First-principles data

| compound | symmetry | system | experimental value | method | remark | result |
|---|---|---|---|---|---|---|
| trigonal CdZnTe₂ | No. 156 | Sb dopant on a Cd site (site 3 of 3), 1 in 12 | - | PBEsol | - | lattice constant a 4.430 Å; lattice constant c 22.16 Å; mean distance from the doped site to its 4 nearest neighbours 2.986 Å; change in volume per atom 1.264 % |
| monoclinic Mg₃ZnO₄ | No. 12 | (010) slab, 7.6 Å film | - | PBE | - | surface energy 1.94 J/m2 |
| tetragonal SiGe₇ | No. 111 | under -1.5% of biaxial strain in the (001) plane | - | PBE | - | lattice constant a 5.631 Å; lattice constant c 5.791 Å |
| PbAl2SnO6 | R3 | - | - | SevenNet-0 (machine-learned potential) | - | energy of formation -2.09 eV/atom |
| 1T-hafnium disulphide | - | atomically thin sheet, 1 layer | - | PBE+D3(BJ) | - | ionization energy 6.33 eV |
| rhombohedral InGaO₃ | No. 148 | (0001) slab, 9.5 Å film | - | PBEsol | - | electron affinity 4.63 eV |
| pyrite palladium diselenide | - | - | PdSe2 (distorted pyrite-type orthorhombic, Pbca): density = 6.77 g/cm³ | PBEsol | - | lattice constant a 6.151 Å; density 7.545 g/cm³; mean distance to the nearest neighbour 2.489 Å; shortest distance between two atoms 2.449 Å |
| tetragonal Hf₂Au | No. 139 | - | volume = 20.19 Å³/atom (diffraction) | PBEsol | - | volume 19.8 Å³/atom |
| WMoSe4 | C2/m | sheet, 1 layer | - | rev-vdW-DF2 | - | ionization energy 5.43 eV |
| hexagonal Ba₂PtAuAs₂ | No. 187 | (112̄0) slab, 4.4 Å film | - | PBEsol | - | calculated band gap 0.00 eV |
| Ag2CdSn | P21/m | (010) surface, 7.2 Å film | - | PBE | - | work function 4.32 eV |
| monoclinic AlIn₂Ga₃P₆ | No. 8 | - | - | revPBE+D3(BJ) | - | energy of formation -0.34 eV/atom |
| trigonal Ga₄Al₂P₃As₃ | No. 156 | Ge dopant on a P site (site 3 of 3), 1 in 9 | - | r²SCAN | - | lattice constant a 3.924 Å; lattice constant c 19.53 Å; mean distance from the doped site to its 4 nearest neighbours 2.436 Å; change in volume per atom 0.713 % |
| monoclinic NbAs₂ (niobium diarsenide) | No. 12 | (100) slab, 16.4 Å film | - | r²SCAN | doubtful: it includes the strain energy of another functional's geometry | surface energy 1.56 J/m2 |
| monoclinic ZrSnSSe₃ | No. 8 | - | - | HSE06@PBE | - | calculated smallest direct gap 1.475 eV |
| trigonal HfSe₂ (hafnium diselenide) | No. 164 | Sc dopant on a Hf site, under -1.5% of biaxial strain in the (0001) plane, 1 in 9 | - | rev-vdW-DF2 | doubtful: it includes the strain energy of another functional's geometry | substitution energy -0.03 eV |
| monoclinic Pt₃Ni₅Si₈ | No. 6 | Au dopant on a Ni site (site 5 of 5), 1 in 10 | - | LDA | - | density of states within about 0.4 eV of the Fermi level 0.318 states/eV per atom |
| vacancy-ordered double perovskite rubidium hexachlorozirconate | No. 225 | - | a = 10.2 Å (K2PtCl6 type (J1_1)), density = 2.94 g/cm³ (298 K) | r²SCAN | - | lattice constant a 10.22 Å; density 2.958 g/cm³; mean distance to the nearest neighbour 2.726 Å; mean distance from Rb to its 12 nearest neighbours 3.613 Å |
| rhombohedral Ce₂TeI₂ | No. 166 | atomically thin sheet, 1 layer | - | LDA | - | density of states within about 0.2 eV of the Fermi level 1.440 states/eV per atom; spin polarisation near the Fermi level 81.35 %; largest spin moment on one atom 1.598 μB |
| antifluorite lithium sulphide | No. 225 | (111) slab, 9.9 Å film | - | HSE06@PBE | - | calculated band gap 4.39 eV |
| monoclinic Ni₂GeSi | No. 11 | (010) slab, 5.1 Å film | - | PBE | - | mean distance to the nearest neighbour 2.283 Å; distance between the film's outermost nuclei 3.464 Å; shortest distance between two atoms 2.253 Å |
| CdI2-type tin(IV) selenide | - | atomically thin sheet, 3 layers | SnSe2 (P-3m1): electron affinity = 5.18 eV (n-type) | PBE+D3(BJ) | - | electron affinity 5.26 eV |
| TiCoSi | Pnma | (100) surface, 12.2 Å film | - | r²SCAN | doubtful: it includes the strain energy of another functional's geometry | surface energy 2.80 J/m2 |
| monoclinic TaNbP₂ | No. 5 | - | - | PBE | - | mean distance from P to its 6 nearest neighbours 2.542 Å |
| B3SbAs2 | Imm2 | (010) surface, 20.9 Å film | - | r²SCAN | - | electron affinity 4.66 eV |
| hexagonal MoP (molybdenum phosphide) | No. 187 | (112̄0) slab, 8.0 Å film | - | PBEsol | - | density of states within about 0.2 eV of the Fermi level 0.917 states/eV per atom |
| monoclinic Ge₄SSe₃ | No. 6 | Al dopant on a Ge site (site 4 of 4), 6.25% Al | - | LDA | - | net spin moment of the cell 0.997 μB; largest spin moment on one atom 0.133 μB |
| Pd6GeSi2 | P3 | - | - | r2SCAN+rVV10 | - | density of states within about 0.4 eV of the Fermi level 0.219 states/eV per atom |
| HfTaNb4N6 | Amm2 | neutral Nb vacancy (site 1 of 4), 24-atom cell | - | PBE | - | density of states within about 0.4 eV of the Fermi level 0.280 states/eV per atom |
| zincblende gallium antimonide | No. 216 | (110) slab, 8.6 Å film | bulk GaSb (F-43m): band gap = 0.8 eV (80 K, optical absorption edge) | PBEsol+D3(BJ) | - | calculated band gap 0.61 eV |
| orthorhombic LiNO₂ | No. 44 | (010) slab, 12.9 Å film | - | PBEsol | - | ionization energy 7.00 eV |
| tetragonal MgPb₃O₄ | No. 99 | Tl dopant on a Pb site (site 3 of 3), 1 in 12 | - | LDA | - | calculated widest gap near the Fermi level 1.566 eV; calculated gap between filled and empty levels 0.000 eV |